Calculated properties

We ran DD-RSH-CAM on aluminum tetraoxycarbide (Al4CO4) (Cmc2_1, #36) (+2.25% strain along [001], no Poisson relaxation) and found that its computed lowest direct band-gap energy E_dir is 6.612 eV.
We ran DD-RSH-CAM on Sc2SiGeTe6 (R3) and found that its computed lowest direct band-gap energy E_dir is 1.726 eV.
We ran DSH on Li2CaZnSb2 (P-4m2, #115) and found that its computed lowest direct band-gap energy E_dir is 1.271 eV.
We ran HSE06 on MgZnTe2 (P-4m2, #115) (+2.4% strain along [001], no Poisson relaxation) and found that its computed lowest direct band-gap energy E_dir is 2.381 eV.
We ran DD-r2SCANH on boron monoselenide (BSe) (R3m, #160) (in the BS lattice) and found that its computed lowest direct band-gap energy E_dir is 4.815 eV.
We ran HSE06 on SnSiO4 (Pmn21) (on the lattice of SnGeO4) and found that its computed lowest direct band-gap energy E_dir is 3.027 eV.
We ran GW (G0W0@HSE06) on In2AlGaTe4 (I-42m, #121) and found that its computed lowest direct band-gap energy E_dir is 0.568 eV.
When LaBr2I (R-3m) is calculated with vdW-DF-cx, the computed lowest direct band-gap energy E_dir is 2.060 eV.
We ran HSE06 on calcium metaniobate (CaNb2O6) (C2/m, #12) (+1% equibiaxial strain in (001), other strain components zero) and found that its computed lowest direct band-gap energy E_dir is 5.336 eV, its E_strained − E_unstrained is 2.474 meV atom⁻¹ and its mean biaxial stress (tension positive) is 2.825 GPa.
We ran HSE06 on zinc-blende aluminum arsenide (ε_biax = +0.75% in the (001) plane) and found that its computed lowest direct band-gap energy E_dir is 2.769 eV. In the lab, unstrained AlAs (zincblende, F-43m) shows a smallest direct gap of 3.02 eV (300 K, earlier measurement quoted from literature).
We ran r2SCAN+rVV10 on SnCdSeTe (Pmn2_1, #31) (in the SnGeSeTe lattice) and found that its computed lowest direct band-gap energy E_dir is 1.008 eV.
When Sc4AlN5 (I4/m, #87) is calculated with HISS+SOC, the computed lowest direct band-gap energy E_dir is 2.855 eV and the hole effective mass m_h* harmonically averaged over directions is 0.385 m₀.
We ran DD-RSH-CAM on HfThCl8 (I-4m2) (+0.5% biaxial strain in the (110) plane) and found that its computed lowest direct band-gap energy E_dir is 5.895 eV.
We ran r2SCAN+D3(BJ) on strontium zinc oxide (SrZnO2) (R-3m, #166) (pressure: 12 GPa) and found that its computed lowest direct band-gap energy E_dir is 3.785 eV. In experiments on SrZnO2 (Pnma), the band gap is 3.95 eV (nanostructure, optical absorption edge).
We ran DD-r2SCANH on RbLiMgCl4 (I4mm, #107) and found that its computed lowest direct band-gap energy E_dir is 8.204 eV.
When Ir4As4Se3S (R3, #146) is calculated with HSE06, the computed lowest direct band-gap energy E_dir is 2.639 eV.
When Li2SrI4 (C2/m, #12) (in the Li2CaI4 lattice) is calculated with evGW0@r2SCAN, the computed lowest direct band-gap energy E_dir is 6.641 eV.
We ran HSE03+SOC on zirconium triselenide (ZrSe3) (P2_1/m, #11) (ε_biax = -1.5% in the (001) plane) and found that its computed lowest direct band-gap energy E_dir is 0.905 eV.
When KLaCs2I6 (R3, #146) is calculated with r2SCAN+D3(BJ), the computed lowest direct band-gap energy E_dir is 3.802 eV.
When ScInAlN3 (P3m1, #156) (ε_biax = +1% in the (0001) plane) is calculated with OFR2, the computed lowest direct band-gap energy E_dir is 2.450 eV.
When MgZnSSe (Pmm2, #25) (ε_biax = +2% in the (001) plane) is calculated with HSE06, the computed lowest direct band-gap energy E_dir is 3.101 eV, the E_strained − E_unstrained is 3.543 meV atom⁻¹ and the mean biaxial stress (tension positive) is 1.301 GPa.
We ran HSE06 on KGaO2 (I-42d) and found that its computed lowest direct band-gap energy E_dir is 4.816 eV.
We ran B3LYP on molybdenum dinitride (MoN2) (P6_3/mmc, #194) (pressure: 20 GPa) and found that its computed lowest direct band-gap energy E_dir is 2.258 eV.
When GaAlAs2 (P3m1, #156) (ε_biax = +1.5% in the (0001) plane) is calculated with TASK, the computed lowest direct band-gap energy E_dir is 1.546 eV.
We ran DD-RSH-CAM+SOC on InSbF6 (C2/m) (+2.25% shear strain between [100] and [010]) (remark: doubtful: the cells may differ in a second way, such as a distortion that only some of them made, so their differences needn't come from the stated change) and found that its computed lowest direct band-gap energy E_dir is 7.079 eV.
We ran WC on InAlN2 (R3m, #160) (ε_biax = +1.6% in the (10-10) plane) and found that its computed lowest direct band-gap energy E_dir is 0.555 eV. In experiments on Al0.5In0.5N (alloy, wurtzite, P63mc), the optical gap is 2.56 eV (film, sputtered on sapphire, degenerate n-type 10^20-10^21 cm-3, Burstein-Moss shifted).
When tristrontium aluminate (Sr3Al2O6) (I4/mmm, #139) (ε_biax = +1.6% in the (001) plane) is calculated with HSE06, the computed lowest direct band-gap energy E_dir is 4.020 eV. Experimentally, unstrained Sr3Al2O6 (Pa-3) has a band gap of 6.3 eV.
When AlBiO3 (C2/m) (+1% biaxial strain in the (001) plane) is calculated with HSE06, the computed lowest direct band-gap energy E_dir is 4.348 eV, the E_strained − E_unstrained is 1.303 meV atom⁻¹ and the mean biaxial stress (tension positive) is 1.732 GPa.
We ran GW (G0W0@HSE06) on B4P3N (Imm2) (+3% biaxial strain in the (010) plane, other dimensions held) and found that its computed lowest direct band-gap energy E_dir is 1.487 eV.
We ran LDA on Sr3Sc2O5Se (P4/mmm, #123) (in the Sr3Sc2O5Te lattice) and found that its computed lowest direct band-gap energy E_dir is 2.645 eV.
We ran GW (G0W0@HSE06) on Rb2TlI3 (Immm, #71) (ε_biax = -0.75% in the (001) plane) and found that its computed lowest direct band-gap energy E_dir is 5.529 eV.
When ferroelectric sodium nitrite is calculated with DD-RSH-CAM, the computed lowest direct band-gap energy E_dir is 8.152 eV. As measured, it has an optical gap of 3.14 eV (single crystal, 298 K, approximate, optical absorption edge).